Calculated properties

B2 iron monoaluminide, -2% uniaxial strain along [001]; RPBE; density of states within about 0.2 eV of the Fermi level 1.151 states/eV per atom; mean Fermi velocity 2.908 10⁵ m/s; spin polarisation near the Fermi level -78.17 %; largest spin moment on one atom 0.771 μB; energy relative to the unstrained cell 2.275 meV/atom; uniaxial stress, positive in tension -2.805 GPa; vs measured: unstrained FeAl (Pm-3m): ordered moment 0 μB (for Fe)
Ti<sub>4</sub>GaC<sub>2</sub>Bi (No. 187); r2SCAN; density of states within about 0.2 eV of the Fermi level 0.445 states/eV per atom
NbVCN (No. 25); PBE; density of states within about 0.2 eV of the Fermi level 0.713 states/eV per atom; mean Fermi velocity 2.725 10⁵ m/s
Ag<sub>5</sub>PdSn<sub>2</sub> (No. 25); PBE; density of states within about 0.2 eV of the Fermi level 0.292 states/eV per atom